Calculated properties

We ran vdW-DF-cx on PtAlIn (No. 129) and found that its density of states within about 0.2 eV of the Fermi level is 0.381 states/eV per atom. We ran rev-vdW-DF2 on V₂Se₃SH₂ (No. 8) (remark: doubtful) and found that its mean electron mass is 0.87 m_e. We ran HSE06+D3 on tetradymite-type Bi₂Te₂Se (No. 166) (uniaxial strain ε = +1.5% along [11-20]) and found that its lattice constant c is 30.43 Å, its density is 7.641 g/cm³, its mean distance to the nearest neighbour is 3.039 Å, its shortest distance from Se to its first shell of neighbours is 3.086 Å, its longest distance from Se to its first shell of neighbours is 3.096 Å and its mean transverse strain is -0.572 %. In the lab, unstrained Bi2Te2Se (R-3m) shows a = 4.28, c = 29.86 Å. In the lab, unstrained Bi2Te2Se (kawazulite, R-3m) shows a density of 8.08 g/cm³ (calculated from X-ray cell). We ran HSE on CuGe₂SSe₂ (No. 44) (remark: doubtful: it includes the strain energy of another functional's geometry) and found that its energy of formation is -0.13 eV/atom. We ran MS-B86bl on In₄GaN₅ (No. 87) (uniaxial strain ε = +0.8% along [100]) and found that its computed smallest direct gap is 1.104 eV. In the lab, Ga0.2In0.8N (alloy, P63mc) shows a band gap of 0.98 eV (film, 10 K, photoluminescence). We ran TASK on C7H5N3S6 (P-1) (remark: doubtful) and found that its mean electron mass is 2.17 m_e. We ran GGA-PBEsol on V₃In (No. 63) and found that its density of states within about 0.2 eV of the Fermi level is 0.830 states/eV per atom, its shear modulus (Hill average) is 61.55 GPa, its Young's modulus (Hill average) is 161.7 GPa, its Poisson's ratio (Hill average) is 0.314, its longitudinal speed of sound in a polycrystal is 5.517 km/s and its transverse speed of sound in a polycrystal is 2.874 km/s. We ran sX-LDA on Pb2SnS3 (Pmmn) and found that its computed smallest direct gap is 0.875 eV. When Sr₂FeNbO₆ (No. 12) (uniaxial strain ε = -1.2% along [010]) is calculated with r2SCAN+rVV10 (remark: not the ground state), the volume is 12.3 Å³/atom. We ran GGA-PBEsol on Sc₂V₂AsP₃O₁₆ (No. 8) ((001)-layered antiferromagnetic order) and found that its largest spin moment on one atom is 1.431 μB and its energy relative to the ferromagnetic start is -9.06 meV per V atom. When ScHfIrCo (No. 216) is calculated with GGA-PBEsol, the lowest optical phonon at the zone centre (negative if imaginary) is 146.1 cm⁻¹. We ran HSE03 on Ti₃Pd₅ (No. 123) (uniaxial strain ε = -2.4% along [100]) and found that its volume is 15.3 Å³/atom. When SrRhO₆Br (No. 149) is calculated with r²SCAN (remark: doubtful: two programs disagree under PBEsol), the energy of formation is -0.96 eV/atom. When Sn₃C₄Si₃ (No. 44) is calculated with vdW-DF2 (remark: doubtful: it includes the strain energy of another functional's geometry), the energy of formation is 1.02 eV/atom. When In2Te3 (F-43m) is calculated with vdW-DF-C09, the energy of formation is -0.21 eV/atom. Experimentally, In2Te3 (ZnS type, F-43m) has a formation enthalpy of -199 kJ/mol (298 K). We ran r²SCAN on Rb₂LiCdF₆ (No. 225) ((001) in-plane biaxial strain of +0.5%) and found that its volume is 14.9 Å³/atom. We ran GGA-PBEsol on Fe₁₄CoNi (No. 139) and found that its density of states within about 0.4 eV of the Fermi level is 0.935 states/eV per atom, its spin polarisation near the Fermi level is 5.32 % and its largest spin moment on one atom is 2.416 μB. We ran MACE-MPA-0 (machine-learned potential) on Mn4SSe2Te (Pmm2) (at 2 GPa) and found that its volume is 25.9 Å³/atom. We ran r²SCAN on LuCuO₂ (No. 166) and found that its volume is 14.5 Å³/atom. When Bi₂In₂Sb₂S₉ (No. 12) is calculated with r2SCAN+D3(BJ), the volume is 24.3 Å³/atom. When Sb₄Te₃ (No. 166) is calculated with SevenNet-l3i5 (machine-learned potential), the energy of formation is -0.10 eV/atom. When SnGeSSe (P21/m) (+2% biaxial strain in the (001) plane) is calculated with r2SCAN+rVV10, the lattice constant a is 4.533 Å, the lattice constant b is 3.976 Å, the lattice constant c is 11.09 Å, the density is 5.025 g/cm³, the mean distance to the nearest neighbour is 2.527 Å and the shortest distance from Ge to its first shell of neighbours is 2.424 Å. We ran r2SCAN-L on Ni5Si3 (Cmmm) and found that its density of states within about 0.2 eV of the Fermi level is 0.444 states/eV per atom. We ran HSE on SrMnWO₆ (No. 149) and found that its computed band gap is 3.82 eV. We ran r2SCAN+rVV10 on Y₂Ni₃TlGe₄ (No. 115) and found that its computed band gap is 0.00 eV. When TiWCo₉Cu (No. 160) (uniaxial [1-100] strain of +1.5%, laterally clamped) is calculated with EAM (force field), the energy relative to the unstrained cell is 1.645 meV/atom and the uniaxial stress, positive in tension is 2.920 GPa. When B₂PN (No. 187) (Pmm2 configuration, 0% heteroatomic pairs) is calculated with B3PW91 (remark: doubtful: it includes the strain energy of another functional's geometry), the energy relative to the Amm2 order is 426.9 meV/atom. When ScGaV₂O₈ (No. 2) is calculated with r²SCAN, the mean electron mass is 2.65 m_e. When SnTe₂ (No. 164) is calculated with PET-OMAD-S (machine-learned potential) (remark: without LO-TO splitting), the top optical phonon is 172 cm-1. When Pd₂Si₅GeP₄ (No. 1) (uniaxial strain ε = -4.5% along [010]) is calculated with CHGNet 0.3.0 (machine-learned potential), the energy relative to the unstrained cell is 4.758 meV/atom and the uniaxial stress, positive in tension is -1.806 GPa. When Ga2O3 (Pnma) (+2.25% uniaxial strain along [100], other dimensions held) is calculated with r2SCAN+D3(BJ), the computed smallest direct gap is 2.211 eV. Experimentally, unstrained Ga2O3 (β, C2/m) has a smallest direct gap of 4.9 eV (ARPES). When PtAgCu₂ (No. 10) is calculated with LDA (remark: without LO-TO splitting), the top optical phonon is 263 cm-1.